Simulation summary

| crystal | symmetry | system | functional | remark | calculated widest gap in the density of states around E_F [eV] | calculated energy gap between occupied and unoccupied states [eV] | observed |
|---|---|---|---|---|---|---|---|
| monoclinic ordered Hg2Sn0.5Ge0.5Se4 | C2 | - | HSE06@PBE | - | 1.012 | 1.012 | - |
| Ba4ICl7 | Pm | - | r2SCAN+D4 | - | 4.580 | 4.580 | - |
| monoclinic TiSiC2 | Cm | As replacing C (site 3 of 10), on 1 of 20 sublattice sites | GGA-PBEsol | doubtful: the moment doesn't fit the electron count, so bands are partly filled on this k-mesh | 0.556 | 0.000 | - |
| triclinic Y6O8Cl | P1 | two solute atoms far from each other | r²SCAN | - | 3.634 | 0.898 | - |
| rhombohedral BiInO3 | R32 | neutral In-on-Bi antisite defect, 30-atom host supercell | HSE03 | - | 2.415 | 2.415 | - |
| monoclinic ordered Sn1.5Si1.5N4 | Pm | Al replacing Si (site 2 of 3), on 1 of 6 sublattice sites | WC | doubtful: the moment doesn't fit the electron count, so bands are partly filled on this k-mesh | 1.501 | 0.000 | - |
| Na2LiRh3O6 | C2/m | - | PBE+rVV10L | - | 1.287 | 1.287 | - |
| orthorhombic LiMgVO4 | Cmcm | neutral Mg-on-Li antisite defect, 28-atom host supercell | GGA-PBE | - | 2.987 | 0.075 | undoped LiMgVO4 (Cmcm): band gap = 3.43 eV (powder, UV-Vis diffuse reflectance) |